formula, space group, case, theory, remark, result, measured
LaYAl2O6, R32, "silicon on the aluminum site (SiAl), on 1 of 8 sublattice sites", DFT-PBEsol, -, substitution energy E_sub 3.3 eV, -
(110) alpha-tungsten disilicide surface, -, d_slab = 13.7 Å, PW91, -, surface energy per unit area 2.2 J m⁻², -
(001) WMo2Si6 surface, C222, d_slab = 19.7 Å, DFT-PBE, doubtful: it includes the strain energy of another functional's geometry, surface energy per unit area 1.9 J m⁻², -
platinum disulfide, P-3m1, "2D sheet, 2L", DFT-PBEsol, -, IP 5.3 eV, -
TaWCo4, P-6m2, -, WC, -, density of states within about 0.4 eV of the Fermi energy 1.452 states/eV per atom, -
Zn5S3SeTe, Imm2, -, PET-OMAD-S+D3(BJ) (machine-learned potential), without LO-TO splitting, highest optical phonon frequency at Γ 318 cm^-1, -
(010) Ge2STe surface, Cm, d_slab = 8.1 Å, PET-OMat-S (machine-learned potential), -, surface energy per unit area 0.2 J m⁻², -
(10-11) ilmenite-type sodium niobate surface, R-3, d_slab = 17.7 Å, HSE06@PBE, -, EA 1.9 eV, -
corundum-type In2O3, R-3c, "(0001) surface, 4.8 Å film", DFT-PBE, -, EA 4.4 eV, In2O3 (Ia-3): electron affinity 4.5 eV
GeSi2C2Sn, P3m1, "neutral missing germanium atom (VGe), relative to the pure elements, supercell of 24 atoms", PET-OMat-S (machine-learned potential), -, E_f 0.9 eV, -
NaCl-type barium selenide, -, -, LDA (VWN), -, computed energy band gap 1.8 eV, "band gap 3.42 eV (NaCl type, single crystal, 2 K, indirect, X conduction band to Gamma valence band)"
LiHFePO5, P-1, -, DFT-PBE, not the ground state, lattice parameter along the a axis 5.167 Å; b-axis length 5.424 Å; c-axis lattice parameter 7.433 Å, "a = 5.351, b = 7.288, c = 5.117 Å (single crystal, 293 K, single-crystal X-ray diffraction, on the paper's own axes)"
(100) barium disulfide surface, Cmmm, d_slab = 8.6 Å, PBEsol+D3, doubtful: it includes the strain energy of another functional's geometry, surface energy per unit area 0.9 J m⁻², -
NbW2CrP2, P4mm, "titanium on the niobium site (TiNb), on 1 of 4 sublattice sites", DFT-PBE, -, lattice parameter along the a axis 3.181 Å; c-axis lattice parameter 8.626 Å; relative change in mean atomic volume -0.442 %, -
wurtzite aluminum phosphide, -, -, r²SCAN+D3(BJ), -, computed min. direct gap 2.927 eV, "AlP (cubic, F-43m): smallest direct gap 3.6 eV (4.2 K, at Γ point)"
YIn2GaN4, Cm, -, DFT-PBE, -, computed largest Eg near the Fermi energy 0.423 eV; computed energy separation between the highest filled and lowest empty states 0.423 eV, -
1T-CrTe2, P-3m1, "sheet, 4 layers", rVV10, -, work function φ 5.3 eV, -
(10-10) TiCrSb2 surface, P-3m1, d_slab = 10.5 Å, PW91, -, net magnetic moment μ 0.7 μB per atom, -
ZnBi2SnO6, R3, "As substituting for Bi (site 2 of 2), 1 in 8", optB88-vdW, doubtful: it includes the strain energy of another functional's geometry, substitution energy E_sub 1.1 eV, -
Ti2N2S, Cmc2_1, -, DFT-PBEsol, -, effective mass of electrons 0.97 mₑ, -
epsilon-gallium selenide, -, "2D sheet, 1 layer thick", PBE+D3(BJ), -, hole effective mass mh* harmonically averaged over directions 2.986 mₑ, -
(111) germanium surface, -, "hydrogen-terminated film, 16.3 Å thick", PBE+D3, -, surface formation energy with respect to the bulk and H2 molecules 0.415 J m⁻², -
Al6As, R-3m, -, DFT-PBE, "doubtful: the average over energy may be far from the value at the Fermi level itself, and can even change the other way", density of states within about 0.4 eV of the Fermi energy 0.360 states/eV per atom, -
Mg4SSeTe2, Pm, "phosphorus on the selenium site (PSe), on 1 of 4 sublattice sites", DFT-PBE, doubtful, net spin magnetization integrated over the cell 0.446 μ_B; maximum site-projected spin moment 0.091 μ_B, -
Cd8S7Se, Cmmm, "neutral S vacancy (site 2 of 3), 32-atom cell, from the pure elements", DFT-PBEsol, -, E_f 2.0 eV, -
(010) ZrTiSi2 surface, P2_1/m, d_slab = 3.7 Å, rVV10, -, density of states within about 0.2 eV of the Fermi energy 0.766 states/eV per atom, -
SnZnSe2, R3m, "sheet, 2 layers", PBE+D3(BJ), doubtful, EA 5.6 eV, -
1T-TiSe2, P-3m1, "sheet, 2 layers", PBE+D3(BJ), -, avg. NN distance rNN 2.543 Å; vertical distance between the top and bottom atoms 9.075 Å; mean interlayer distance 5.938 Å, -
CoPd, P63/mmc, "(10-10) surface, 4.6 Å film", DFT-PBEsol, -, net magnetic moment μ 1.1 μB per atom, -
(100) SiGeO4 surface, P2_1, d_slab = 13.2 Å, DFT-HSE06, -, computed energy band gap 2.7 eV, -
Ga6AsP2Sb3, P31m, -, DFT-PBE, -, E_form -0.2 eV per atom, -
MgLa6Pb, P1, -, DFT-PBE, -, density of states within about 0.4 eV of the Fermi energy 1.341 states/eV per atom, -